Calculated properties

crednerite MnCuO2 / r²SCAN+U / bulk modulus K 127 GPa; vs measured: bulk modulus = 116 GPa (monoclinic distorted delafossite, powder, synchrotron XRD in diamond anvil cell)
In3AgSb2Te2 (space group No. 115) / r²SCAN+rVV10 / mass density 5.79 g/cm3 / E_hull (compound itself excluded from the hull) 12 meV atom⁻¹ / cohesive energy 2.97 eV per atom